Relaxed structures from a DFT study of interstitial Ti in SnO (P4/nmm)

They can include metastable forms and reference structures, such as a clean host or a free molecule. Learned potentials proposed many of the starting structures, and made any amorphous part.

A periodic cell (24 O, 24 Sn and 1 Ti atoms, net moment 2 μB), relaxed in DD-RSH-CAM with forces of up to 0.13 eV/Å left:
49
Lattice="7.5891 -3.7946 4.7668 3.7946 7.5891 -4.7668 -3.7946 7.5891 4.7668" pbc="T T T"
Sn 2.882 10.429 -1.188
Sn 6.632 6.614 -1.073
Sn 2.857 6.493 -1.019
O 2.88 8.491 -0.085
O 1.046 10.452 -0.131
O 0.94 6.588 0.02
O 8.552 6.627 0.05
O 6.594 8.518 0.046
O 4.718 10.419 0.039
O 10.436 4.711 0.057
O 6.627 4.76 0.095
O 4.748 6.595 0.096
Ti 2.831 2.83 0.174
O 0.93 2.82 0.429
O 4.75 2.852 0.407
O 2.866 0.932 0.459
O 2.84 4.731 0.453
Sn 8.547 4.713 1.142
Sn 4.688 8.539 1.141
Sn 0.982 8.554 1.068
Sn 0.998 12.344 1.052
Sn 0.799 0.752 1.336
Sn 4.935 0.814 1.347
Sn 0.79 4.906 1.358
Sn 4.886 4.871 1.38
Sn -0.94 10.444 2.37
Sn 6.661 2.803 3.609
Sn 2.806 6.669 3.603
Sn 6.658 6.655 3.628
Sn 6.638 10.481 3.551
Sn 2.799 2.813 3.679
Sn -0.918 6.784 3.73
Sn 2.744 10.464 3.728
Sn 6.73 -0.96 3.786
O 4.685 6.646 4.642
O 6.662 8.627 4.627
O 4.702 2.802 4.702
O 2.784 4.725 4.707
O 6.653 4.675 4.657
O -0.892 4.793 4.682
O -2.844 6.698 4.723
O 4.717 10.487 4.679
O 6.637 0.956 4.845
O 0.981 6.68 4.845
O 2.821 8.552 4.758
Sn 4.732 4.737 5.818
Sn 4.784 8.574 5.816
Sn 4.709 0.959 5.908
Sn 0.931 4.742 5.876

A periodic cell (24 O, 24 Sn and 1 Ti atoms, charge -1, net moment 1 μB), relaxed in DD-RSH-CAM:
49
Lattice="7.5891 -3.7946 4.7668 3.7946 7.5891 -4.7668 -3.7946 7.5891 4.7668" pbc="T T T"
Sn 2.88 10.438 -1.192
Sn 6.634 6.63 -1.093
Sn 2.849 6.465 -1.026
O 8.483 2.905 -0.052
O 2.869 8.464 -0.101
O 1.071 10.466 -0.106
O 0.951 6.567 0.031
O 8.555 6.642 0.05
Ti 2.841 2.828 0.132
O 10.414 4.715 0.059
O 6.626 4.779 0.087
O 4.738 6.582 0.079
O 6.577 8.512 0.074
O 4.691 10.385 0.052
O 0.941 2.806 0.411
O 4.764 2.86 0.422
O 2.887 0.938 0.469
O 2.845 4.725 0.485
Sn 8.541 4.726 1.149
Sn 4.669 8.524 1.143
Sn 0.99 8.551 1.075
Sn 1.014 12.365 1.126
Sn 0.812 0.74 1.318
Sn 4.93 0.819 1.354
Sn 0.795 4.889 1.361
Sn 4.888 4.874 1.382
Sn -0.906 10.463 2.366
Sn 6.629 10.474 3.542
Sn 6.648 2.803 3.614
Sn 2.803 6.646 3.611
Sn 2.792 2.807 3.68
Sn 6.662 6.666 3.672
Sn -0.917 6.801 3.689
Sn 2.74 10.466 3.735
Sn 6.733 -0.968 3.785
O 4.71 2.74 4.639
O -0.845 4.805 4.604
O -2.84 6.76 4.636
O 2.714 4.716 4.66
O 6.665 4.657 4.683
O 4.665 6.636 4.665
O 6.656 8.653 4.665
O 6.656 0.939 4.832
O 0.977 6.709 4.842
O 2.816 8.556 4.755
Sn 0.918 4.744 5.843
Sn 4.772 8.568 5.834
Sn 4.715 0.975 5.894
Sn 4.776 4.758 5.921

A periodic cell (24 O, 24 Sn and 1 Ti atoms, charge +4), relaxed in DD-RSH-CAM with forces of up to 0.12 eV/Å left:
49
Lattice="7.5891 -3.7946 4.7668 3.7946 7.5891 -4.7668 -3.7946 7.5891 4.7668" pbc="T T T"
Sn 2.862 2.764 -1.061
Sn 6.648 6.278 -1.072
Sn 2.911 6.546 -1.148
Sn 2.855 10.49 -1.088
O 0.761 2.856 -0.104
O 1.041 6.535 -0.071
O 2.984 8.497 -0.078
O 4.892 2.672 -0.009
O 2.905 4.579 0.02
O 6.758 4.556 -0.013
O 4.857 6.427 0.03
O 8.33 6.809 0.034
O 0.743 14.405 -0.009
O 1.041 10.375 0.081
O 2.677 1.033 0.457
Sn 0.396 1.044 0.954
Sn 4.789 8.501 0.992
Sn 0.968 4.722 1.094
Sn 1.059 8.467 1.13
Sn 0.928 12.321 1.108
Sn 5.16 0.949 1.167
Sn 4.746 4.606 1.163
Sn 8.516 4.598 1.174
Ti 2.679 1.011 2.314
Sn 6.596 10.336 3.51
Sn 6.464 -0.793 3.596
Sn 6.762 6.531 3.606
Sn 2.972 6.672 3.62
Sn 2.974 10.295 3.606
Sn 6.674 2.837 3.676
Sn 2.815 3.273 3.76
Sn -0.998 6.757 3.757
O 2.389 1.036 4.12
O 6.345 -2.694 4.568
O 6.777 8.463 4.634
O 4.915 6.579 4.714
O 4.582 2.889 4.812
O 0.945 3.102 4.791
O 6.724 4.607 4.82
O -1.042 4.909 4.784
O 0.932 6.82 4.784
O 3.06 8.441 4.831
O 4.862 10.305 4.808
O 6.579 1.024 4.865
O 2.837 4.952 4.88
Sn 0.878 4.902 5.934
Sn 4.997 8.44 5.892
Sn 4.782 1.001 5.951
Sn 4.858 4.791 5.958

A periodic cell (24 O, 24 Sn and 1 Ti atoms, charge +4, net moment 2 μB), relaxed in DD-RSH-CAM with forces of up to 0.17 eV/Å left:
49
Lattice="7.5891 -3.7946 4.7668 3.7946 7.5891 -4.7668 -3.7946 7.5891 4.7668" pbc="T T T"
Sn 6.621 6.288 -1.062
Sn 2.898 6.533 -1.133
Sn 2.867 10.493 -1.109
Sn 2.814 2.76 -1.03
O 10.186 4.827 -0.168
O 2.993 8.485 -0.104
O 4.874 2.717 -0.047
O 0.756 2.849 -0.037
O 2.865 4.584 0.045
O 6.744 4.565 0.004
O 4.791 6.434 0.026
O 1.047 6.587 -0.046
O 8.382 6.749 0.028
O 1.043 10.369 0.036
O 0.771 14.354 -0.032
O 2.744 1.052 0.458
Sn 0.444 0.987 1.008
Sn 4.796 8.515 0.981
Sn 5.143 0.961 1.113
Sn 0.931 4.738 1.113
Sn 1.087 8.479 1.107
Sn 0.925 12.328 1.091
Sn 4.73 4.609 1.16
Sn 8.515 4.607 1.163
Ti 2.731 1.003 2.351
Sn 6.595 10.349 3.51
Sn 6.491 -0.844 3.603
Sn 6.736 6.531 3.618
Sn 2.938 6.665 3.623
Sn 2.958 10.326 3.582
Sn 6.666 2.868 3.679
Sn -0.991 6.751 3.734
Sn 2.784 3.27 3.766
O 2.54 1.019 4.242
O 6.746 8.457 4.636
O 4.877 6.594 4.731
O 6.581 1.043 4.823
O 4.613 2.926 4.791
O 0.919 3.054 4.823
O 6.733 4.648 4.845
O -1.018 4.899 4.769
O 0.961 6.798 4.75
O 3.052 8.466 4.781
O 4.839 10.32 4.785
O 2.827 4.951 4.892
Sn 4.754 1 5.892
Sn 0.878 4.885 5.945
Sn 4.965 8.464 5.871
Sn 4.836 4.793 5.965

A periodic cell (24 O, 24 Sn and 1 Ti atoms, charge -2), relaxed in DD-RSH-CAM with forces of up to 0.19 eV/Å left:
49
Lattice="7.5891 -3.7946 4.7668 3.7946 7.5891 -4.7668 -3.7946 7.5891 4.7668" pbc="T T T"
Sn 2.881 10.414 -1.205
Sn 2.84 6.454 -1.062
Sn 6.62 6.623 -1.112
O 2.911 8.438 -0.181
O 0.936 6.494 -0.058
O 1.095 10.453 -0.089
O 10.448 4.74 0.046
O 8.544 6.623 0.018
O 4.678 10.38 0.047
Ti 2.845 2.85 0.134
O 6.609 4.783 0.069
O 4.737 6.565 0.064
O 6.561 8.495 0.067
O 0.952 2.837 0.419
O 2.893 0.965 0.485
O 4.752 2.89 0.473
O 2.864 4.743 0.53
Sn 8.539 4.704 1.096
Sn 4.64 8.503 1.105
Sn 1.016 12.335 1.148
Sn 0.977 8.562 1.161
Sn 0.825 0.741 1.316
Sn 4.954 0.835 1.334
Sn 0.8 4.902 1.352
Sn 4.896 4.871 1.392
Sn -0.877 10.493 2.389
Sn 6.623 10.472 3.534
Sn 6.628 2.805 3.618
Sn 2.806 6.651 3.613
Sn 2.803 2.821 3.7
Sn 6.657 6.654 3.707
Sn -0.914 6.798 3.698
Sn 2.742 10.458 3.705
Sn 6.745 -0.954 3.778
O -0.841 4.807 4.577
O -2.826 6.77 4.641
O 4.705 10.588 4.583
O 4.69 2.72 4.682
O 6.663 4.647 4.727
O 2.688 4.709 4.676
O 4.655 6.641 4.712
O 2.741 8.564 4.678
O 6.662 8.669 4.691
O 6.62 0.921 4.847
O 0.956 6.7 4.843
Sn 0.905 4.743 5.833
Sn 4.694 0.96 5.897
Sn 4.817 4.803 5.999
Sn 4.84 8.519 5.95

A periodic cell (24 O, 24 Sn and 1 Ti atoms, charge -4), relaxed in DD-RSH-CAM with forces of up to 0.12 eV/Å left:
49
Lattice="7.5891 -3.7946 4.7668 3.7946 7.5891 -4.7668 -3.7946 7.5891 4.7668" pbc="T T T"
Sn 6.56 6.484 -1.094
Sn 2.914 10.609 -1.082
Sn 2.755 6.484 -1.046
O 4.392 2.903 -0.752
O 2.931 8.411 -0.073
O 2.358 4.743 0.048
O 4.664 6.461 0.044
O 6.514 8.466 -0.007
O 6.518 4.585 0.149
O 10.429 4.787 0.093
O 8.304 6.569 0.141
O 4.706 10.39 0.08
O 0.788 6.844 0.203
O 1.367 10.495 0.219
Ti 3.101 2.869 0.509
O 3.004 0.792 0.605
O 1.061 2.63 0.644
Sn 8.536 4.737 1.143
Sn 4.694 8.457 1.097
Sn 1.259 8.64 1.327
Sn 0.665 12.165 1.324
Sn 0.893 0.671 1.362
Sn 0.834 4.969 1.404
Sn 5.006 0.868 1.51
Sn 4.83 4.822 1.497
Sn -0.965 10.131 2.483
Sn 6.312 6.461 3.413
Sn 2.825 6.903 3.506
Sn 2.788 10.56 3.547
Sn 2.758 2.716 3.608
Sn 6.686 2.813 3.646
Sn 6.682 10.562 3.592
Sn 7.294 -1.006 3.749
Sn -0.84 6.889 3.76
O 6.222 4.676 4.528
O -2.786 6.966 4.506
O -0.645 4.956 4.622
O 4.638 6.919 4.639
O 4.737 10.601 4.637
O 4.697 2.57 4.655
O 2.889 4.524 4.681
O 2.783 8.823 4.721
O 1.246 6.743 4.845
O 6.665 8.917 4.842
O 6.778 0.814 4.883
Sn 4.626 4.411 5.829
Sn 4.761 8.722 5.812
Sn 4.731 0.799 5.908
Sn 1.028 4.84 5.865

A periodic cell (24 O, 24 Sn and 1 Ti atoms, charge -4), relaxed in DD-RSH-CAM with forces of up to 0.10 eV/Å left:
49
Lattice="7.5891 -3.7946 4.7668 3.7946 7.5891 -4.7668 -3.7946 7.5891 4.7668" pbc="T T T"
Sn 2.759 6.491 -1.057
Sn 6.57 6.492 -1.083
Sn 2.91 10.63 -1.102
O 4.4 2.914 -0.761
O 8.51 2.99 -0.116
O 2.924 8.38 -0.071
O 4.673 6.461 0.024
O 6.507 8.477 0.029
O 6.535 4.607 0.133
O 2.364 4.805 0.1
O 10.407 4.768 0.101
O 4.673 10.384 0.09
O 8.317 6.578 0.151
O 0.741 6.864 0.225
O 1.364 10.496 0.193
Ti 3.028 2.873 0.445
O 3.071 0.769 0.64
O 1.035 2.599 0.617
Sn 8.526 4.73 1.149
Sn 4.678 8.452 1.105
Sn 1.266 8.642 1.323
Sn 0.701 12.174 1.315
Sn 0.898 0.664 1.372
Sn 0.806 5.014 1.408
Sn 5.039 0.759 1.498
Sn 4.84 4.842 1.484
Sn -0.959 10.137 2.454
Sn 6.332 6.503 3.409
Sn 2.83 6.907 3.502
Sn 2.763 10.557 3.544
Sn 2.752 2.705 3.628
Sn 6.681 2.834 3.609
Sn 6.678 10.572 3.599
Sn 7.265 -1.019 3.751
Sn -0.823 6.911 3.768
O 6.189 4.699 4.483
O -2.767 7.006 4.491
O 4.722 2.547 4.645
O -0.652 4.965 4.617
O 4.644 6.96 4.615
O 2.895 4.481 4.729
O 2.748 8.816 4.724
O 6.782 0.804 4.857
O 1.295 6.689 4.892
O 6.685 8.952 4.87
Sn 4.653 4.382 5.836
Sn 4.771 8.731 5.817
Sn 4.746 0.796 5.915
Sn 1.016 4.783 5.887

A periodic cell (24 O, 24 Sn and 1 Ti atoms, charge -3, net moment 1 μB), relaxed in DD-RSH-CAM:
49
Lattice="7.5891 -3.7946 4.7668 3.7946 7.5891 -4.7668 -3.7946 7.5891 4.7668" pbc="T T T"
Sn 6.615 6.534 -1.125
Sn 2.895 10.441 -1.12
Sn 2.829 6.472 -0.984
O 4.424 2.91 -0.719
O 2.974 8.435 -0.078
O 1.092 10.39 -0.058
O 6.572 8.517 -0.031
O 0.878 14.25 0.017
O 6.584 4.56 0.112
O 4.804 6.521 0.051
O 8.353 6.573 0.084
O 0.832 6.719 0.092
O 4.727 10.425 0.098
Ti 2.983 2.815 0.434
O 2.738 4.896 0.471
O 2.823 0.774 0.559
O 0.975 2.843 0.636
Sn 8.582 4.735 1.082
Sn 4.737 8.478 1.128
Sn 1.025 8.595 1.248
Sn 0.908 12.274 1.171
Sn 0.801 0.756 1.382
Sn 0.802 4.937 1.42
Sn 4.85 4.851 1.429
Sn 4.966 0.794 1.472
Sn -0.985 10.335 2.495
Sn 2.702 10.489 3.544
Sn 2.765 2.782 3.619
Sn 6.661 2.839 3.622
Sn 6.589 6.645 3.624
Sn 2.831 6.781 3.598
Sn 6.692 10.464 3.553
Sn 7.202 -0.932 3.698
Sn -0.958 6.832 3.797
O 2.834 4.683 4.627
O 6.45 4.721 4.616
O 6.669 8.588 4.638
O 6.739 -2.759 4.749
O 4.673 2.713 4.66
O -0.854 4.833 4.741
O 4.882 10.544 4.659
O 6.696 0.895 4.845
O 1.067 6.719 4.837
O 4.653 6.765 4.769
O 2.788 8.756 4.772
Sn 4.666 4.642 5.792
Sn 4.709 0.86 5.861
Sn 0.965 4.781 5.882
Sn 4.79 8.693 5.852

A periodic cell (24 O, 24 Sn and 1 Ti atoms, charge +3, net moment 1 μB), relaxed in DD-RSH-CAM:
49
Lattice="7.5891 -3.7946 4.7668 3.7946 7.5891 -4.7668 -3.7946 7.5891 4.7668" pbc="T T T"
Sn 6.607 6.252 -1.065
Sn 2.888 6.539 -1.132
Sn 2.855 10.487 -1.11
Sn 2.824 2.764 -1.013
O 4.869 2.69 -0.052
O 1.015 6.566 -0.053
O 2.973 8.496 -0.086
O 0.761 2.851 -0.031
O 6.714 4.543 0.013
O 2.866 4.591 0.048
O 8.377 6.655 0.025
O 1.042 10.392 0.044
O 0.788 14.345 0.004
O 4.826 6.446 0.051
O 2.711 1.028 0.498
Sn 0.463 0.994 1.035
Sn 4.789 8.525 0.992
Sn 5.15 0.958 1.116
Sn 0.893 4.742 1.112
Sn 1.058 8.486 1.119
Sn 0.929 12.332 1.098
Sn 4.726 4.603 1.167
Sn 8.526 4.646 1.153
Ti 2.772 1.001 2.38
Sn 6.61 10.37 3.522
Sn 6.513 -0.854 3.592
Sn 6.741 6.543 3.605
Sn 2.948 6.67 3.603
Sn 2.968 10.32 3.582
Sn 6.65 2.871 3.661
Sn 2.785 3.285 3.744
Sn -0.994 6.758 3.751
O 2.673 1.025 4.295
O 6.433 -2.773 4.594
O 6.748 8.468 4.644
O 4.878 6.589 4.713
O 0.96 6.81 4.742
O 6.524 1.016 4.801
O 0.935 3.04 4.816
O 4.629 2.976 4.753
O 6.732 4.667 4.827
O -1.011 4.897 4.766
O 3.049 8.472 4.778
O 4.847 10.333 4.783
O 2.803 4.952 4.878
Sn 4.653 0.993 5.808
Sn 0.873 4.889 5.938
Sn 4.968 8.466 5.879
Sn 4.848 4.804 5.954

A periodic cell (24 O, 24 Sn and 1 Ti atoms), relaxed in DD-RSH-CAM with forces of up to 0.14 eV/Å left:
49
Lattice="7.5891 -3.7946 4.7668 3.7946 7.5891 -4.7668 -3.7946 7.5891 4.7668" pbc="T T T"
Sn 2.884 10.446 -1.182
Sn 6.642 6.633 -1.086
Sn 2.838 6.516 -0.978
O 1.044 10.48 -0.134
O 8.49 2.857 0.044
O 2.825 8.491 -0.011
O 4.706 10.38 0.048
O 10.4 4.708 0.069
O 6.635 4.775 0.099
O 0.942 6.619 0.114
O 4.736 6.601 0.088
O 8.561 6.652 0.063
O 6.593 8.525 0.067
Ti 2.834 2.82 0.167
O 2.88 0.934 0.443
O 0.938 2.801 0.402
O 4.755 2.839 0.405
O 2.828 4.722 0.451
Sn 0.943 8.591 1.028
Sn 1.01 12.377 1.103
Sn 8.548 4.742 1.183
Sn 4.702 8.545 1.17
Sn 0.805 0.732 1.308
Sn 4.91 0.801 1.374
Sn 0.785 4.879 1.373
Sn 4.886 4.88 1.365
Sn -0.926 10.446 2.342
Sn 6.632 10.478 3.545
Sn 6.666 2.793 3.613
Sn 2.792 6.656 3.616
Sn 6.667 6.675 3.608
Sn 2.787 2.797 3.652
Sn -0.915 6.772 3.688
Sn 6.713 -0.976 3.789
Sn 2.773 10.454 3.786
O 4.729 2.748 4.594
O 2.721 4.724 4.629
O 6.665 4.675 4.629
O -0.842 4.795 4.62
O 4.678 6.63 4.619
O -2.85 6.748 4.622
O 6.657 8.63 4.633
O 6.674 0.946 4.829
O 0.98 6.711 4.847
O 2.859 8.54 4.839
Sn 0.933 4.739 5.848
Sn 4.803 8.525 5.788
Sn 4.722 0.987 5.884
Sn 4.756 4.734 5.86

A periodic cell (24 O and 24 Sn atoms), relaxed in HSE06 with forces of up to 0.15 eV/Å left:
48
Lattice="7.5891 -3.7946 4.7668 3.7946 7.5891 -4.7668 -3.7946 7.5891 4.7668" pbc="T T T"
Sn 2.862 2.876 -1.16
Sn 2.861 6.669 -1.152
Sn 6.661 6.669 -1.152
Sn 2.861 10.465 -1.155
O 2.862 0.985 -0.02
O 0.951 2.876 -0.033
O 4.763 2.881 -0.02
O 8.553 2.872 -0.013
O 2.86 4.769 -0.018
O 6.662 4.775 -0.016
O 0.965 6.673 -0.014
O 4.76 6.669 -0.017
O 2.863 8.568 -0.018
O 0.969 10.468 -0.013
Sn 0.966 0.981 1.117
Sn 4.76 0.985 1.124
Sn 0.967 4.777 1.119
Sn 4.762 4.774 1.121
Sn 8.554 4.775 1.126
Sn 0.967 8.571 1.123
Sn 4.761 8.567 1.122
Sn 0.969 12.366 1.126
Sn 6.661 -0.918 3.621
Sn 2.861 2.876 3.615
Sn 6.654 2.878 3.615
Sn -0.931 6.673 3.612
Sn 2.857 6.669 3.615
Sn 6.657 6.672 3.614
Sn 2.863 10.465 3.611
Sn 6.653 10.463 3.616
O -0.933 4.774 4.746
O 6.652 -2.821 4.753
O 4.761 -0.916 4.763
O 2.865 0.979 4.753
O 6.657 0.985 4.753
O 0.964 2.874 4.751
O 4.76 2.88 4.754
O 2.858 4.773 4.754
O 6.657 4.776 4.751
O -2.826 6.673 4.751
O 0.961 6.673 4.757
O 4.757 6.673 4.75
O 2.859 8.568 4.751
O 6.66 8.567 4.754
Sn 4.761 0.982 5.895
Sn 0.962 4.775 5.891
Sn 4.76 4.777 5.889
Sn 4.76 8.569 5.89
